Crystal  Symmetry  System  observed  Theory  Remark  Result
Ca3Zn2Ga  P4/mmm  -  -  PET-OMAD-S (machine-learned potential)  -  ΔEf -0.31 eV per atom
NiGa2Se4  P-42m  -  -  PET-OMat-S (machine-learned potential)  -  elastic constant C44 18.34 GPa; Voigt-Reuss-Hill Poisson ratio ν_VRH 0.318; isotropic aggregate VP 3.448 km s⁻¹; vt (polycrystal) 1.783 km s⁻¹; ΘD (elastic) 206.2 K
LiSO3F  C2/m  under biaxial strain of +1.5% in the (001) plane  unstrained LiSO3F (C2/m): volume = 13.50 Å³/atom (diffraction)  HSE06+D3(BJ)  -  atomic volume 12.8 A^3/atom
Cs2Ag2ZnHgSe4  C222  -  -  hybrid DFT (HSE06)  -  ΔEf -0.73 eV per atom
LaGa3Al2  P-3m1  -  -  DFT (r2SCAN)  -  density 5.551 g/cm³; mean nearest-neighbour (NN) spacing 2.777 Å; cell parameter a 4.543 Å; c-axis lattice parameter 6.728 Å; ⟨d⟩ from the La site to its 14 NNs 3.315 Å
wolframite-type InVO4  P2/c  at 3 GPa  -  hybrid DFT (HSE06)  -  calculated lowest direct bandgap 3.074 eV
ZrMo  P4/nmm  -  -  DFT (r2SCAN)  -  bulk resistivity at room temperature 25.8 μΩ cm
CaMgIn  P4/nmm  at 3 GPa  -  DFT (LDA)  -  electronic density of states near the Fermi level (within about 0.2 eV) 0.402 states/eV per atom
Ti3C  Immm  -  -  hybrid DFT (HSE06)  -  electronic density of states near the Fermi level (within about 0.2 eV) 0.608 states/eV per atom; average band velocity magnitude at EF 3.533 10⁵ m/s
Sb4AlNAs4  I-4  -  -  DFT (r2SCAN)  -  ΔEf 0.20 eV per atom
Pt5Rh  P4/mmm  -  -  DFT (LDA)  -  electronic density of states near the Fermi level (within about 0.2 eV) 1.797 states/eV per atom
Nb  Fddd  -  Nb (Im-3m): volume = 18.56 Å³/atom (diffraction)  DFT-PBEsol  -  atomic volume 17.8 A^3/atom
Pb7Ge9  P3m1  -  -  DFT-PBEsol  -  electronic density of states near the Fermi level (within about 0.4 eV) 0.315 states/eV per atom
ZrNiAgAl  P-6m2  -  -  DFT (r2SCAN)  -  ΔEf -0.34 eV per atom
NaCd2InSe3S  Cm  -  -  PET-MAD-S 1.6 (machine-learned potential)  -  vt (polycrystal) 1.585 km s⁻¹; ΘD (elastic) 174.0 K
HfTi2Ru3Fe3Ge3  Imm2  -  -  vdW-DF2  -  atomic volume 14.5 A^3/atom
Ti2GeSi3  P4/mmm  -  -  hybrid DFT (HSE06)  -  electronic density of states near the Fermi level (within about 0.4 eV) 0.525 states/eV per atom
RhClIBr  C2  -  -  HSE06+D3  -  highest Γ-point phonon frequency of the simulation cell 300.9 cm⁻¹; RhClI2–RhClBr2 mixing energy (C2/m endmembers as reference) 6.260 meV per atom
NaFe2BiO6  R3  -  -  DFT-PBEsol  -  atomic volume 10.4 A^3/atom
Cd2Zn2S3Te  R3m  -3% (0001) biaxial strain, out-of-plane dimension fixed  -  DFT-PBEsol  -  lowest ω_opt(Γ) (< 0 if imaginary) 11.46 cm⁻¹
Rb2LiBi  Cmcm  under biaxial strain of -2% in the (001) plane  -  DFT-PBEsol  -  atomic volume 39.1 A^3/atom
zinc-blende SiGe  F-43m  +1.2% uniaxial strain along [001]  -  DFT (LDA)  -  lowest ω_opt(Γ) (< 0 if imaginary) 408.9 cm⁻¹
AlScN2  C2/m  under biaxial strain of -1.5% in the (100) plane  -  DFT (r2SCAN)  -  calculated lowest direct bandgap 1.560 eV
ZrTi2Te6  P-31m  -  -  r2SCAN+rVV10  without LO-TO splitting  top zone-centre optical mode 254 cm⁻¹
Mg4IrCu3  P4/mmm  -  -  DFT (r2SCAN)  -  ΔEf -0.15 eV per atom
Ba3Ga2O6  I4/mmm  on the lattice of Ba3In2O6  -  hybrid DFT (HSE06)  -  calculated band-gap energy 1.93 eV
Cu2TeBr6  R-3  uniaxial strain ε = +1.2% along [1-100]  -  DFT (r2SCAN)  -  calculated lowest direct bandgap 1.569 eV
Ba2SnNbO6  Fm-3m  lattice fixed to that of Ba2SnBiO6  -  DFT-PBEsol  -  electronic density of states near the Fermi level (within about 0.2 eV) 0.186 states/eV per atom
Cs2RbKCl4  P2/m  -  -  WC  -  calculated band-gap energy 4.90 eV
PdPt7Si4  I-42m  -  -  DFT (r2SCAN)  -  density 14.22 g/cm³; mean nearest-neighbour (NN) spacing 2.467 Å; cell parameter a 5.577 Å; c-axis lattice parameter 11.90 Å; mean separation ⟨d⟩ between platinum and its 10 closest neighbors 2.698 Å; mean separation ⟨d⟩ between palladium and its 10 closest neighbors 2.699 Å
TiRu2RhAl2  Cmmm  -  -  optB88-vdW  -  electronic density of states near the Fermi level (within about 0.2 eV) 0.377 states/eV per atom
Mg2TiO4  C2/m  -  Mg2TiO4 (alloy, Fd-3m): highest zone-centre phonon = 728 cm⁻¹ (Raman spectroscopy)  DFT (r2SCAN)  without LO-TO splitting  top zone-centre optical mode 745 cm⁻¹